Simulation summary

tetragonal F4 Sr1 Zn1 (space group P4/mmm, No. 123) | HSE06@PBE | calculated smallest direct gap: 6.517 eV
Sr2ZnSn3O9 (space group P4/mmm), at 4.5 GPa | DFT-PBE | calculated smallest direct gap: 1.162 eV
orthorhombic Al8 Ba1 Sr1 (space group Cmmm, No. 65) | DFT-PBEsol (remark: doubtful: it includes the strain energy of another functional's geometry) | formation energy: -0.23 eV per atom
monoclinic Br4 Zr1 (space group P2/c, No. 13), under biaxial strain of +3% in the (001) plane, other dimensions fixed | DFT (LDA) | energy relative to the unstrained cell: 5.455 meV/atom | mean in-plane stress, positive in tension: 0.868 GPa
monoclinic S1 Se1 Te1 Zn3 (space group Cm, No. 8), [010] axis strained uniaxially by -1.6% | DFT-PBE | longest distance from Zn to its first shell of neighbours: 2.652 Å | mean transverse strain: 0.444 %
Mo2S3Te, sheet, +1.5% biaxial strain in its plane | SevenNet-0 (machine-learned potential) | energy relative to the unstrained cell: 5.641 meV/atom | mean in-plane stress, positive in tension: 1.900 N/m
S1 Se3 W2, two-dimensional structure, ε_biax = +1% in plane | SCAN | work function: 5.33 eV
wurtzite AlN (space group P63mc), -1.5% biaxial strain in the (0001) plane | GW (G0W0 from PBE) | calculated band gap: 5.84 eV; vs measured: unstrained AlN (wurtzite, P63mc): band gap 6.2 eV (300 K, direct)
hexagonal C8 Rb1 (space group P6/mmm, No. 191), +3% biaxial strain parallel to (0001) | PBE+D3(BJ) | density of states within about 0.2 eV of the Fermi level: 0.242 states/eV per atom
trigonal Al6 Co1 Pt3 (space group P3m1, No. 156), +1.6% biaxial strain parallel to (0001) | SevenNet-0 (machine-learned potential) | energy relative to the unstrained cell: 4.788 meV/atom | mean in-plane stress, positive in tension: 3.023 GPa
hexagonal N1 Ta1 (space group P-62m, No. 189), [0001] axis strained uniaxially by -1.6% | DFT-PBEsol | volume: 11.1 Å³ per atom; vs measured: unstrained N1 Ta1 (P-62m): volume 11.34 Å³/atom (diffraction)
orthorhombic Ag1 Au7 In3 Ni5 (space group Amm2, No. 38) | MACE-MPA-0 (machine-learned potential) | bulk modulus: 115 GPa